Computed values

- CoAuIn3 (P3m1): DFT-LDA formation enthalpy -0.11 eV/atom
- GaAl3As3Sb (Imm2): DFT (PBEsol) formation enthalpy -0.30 eV/atom
- zinc-blende CdS (F-43m): PBE+D3(BJ) formation enthalpy -0.70 eV/atom [experimental value: formation enthalpy -148 kJ/mol (give or take 0.022, at 298 K, by oxide melt solution calorimetry)]
- TiNbN2 (P2/m): r2SCAN meta-GGA formation enthalpy -1.58 eV/atom
- Nb5N6 (P6_3/mcm): MACE-MPA-0 (machine-learned potential) formation enthalpy -1.09 eV/atom
- Sn3Sb4 (P6_3/m): DFT (PBE) formation enthalpy 0.18 eV/atom
- PbZnSSe (P3m1): DFT (PBEsol) formation enthalpy -0.47 eV/atom
- In3Ga5P8 (P3m1): PET-MAD-S 1.6 (machine-learned potential) formation enthalpy -0.42 eV/atom
- Mn3Fe3GaGe (P4mm): DFT (PBE) formation enthalpy -0.08 eV/atom
- CuAl5 (P4/mmm): MACE-MPA-0 (machine-learned potential) formation enthalpy -0.06 eV/atom
- Na4Pd3AuPb4 (C222): DFT (PBE) (remark: doubtful: it includes the strain energy of another functional's geometry) formation enthalpy -0.27 eV/atom
- MgY2GeS6 (P-6m2): PET-MAD-S 1.6 (machine-learned potential) formation enthalpy -1.46 eV/atom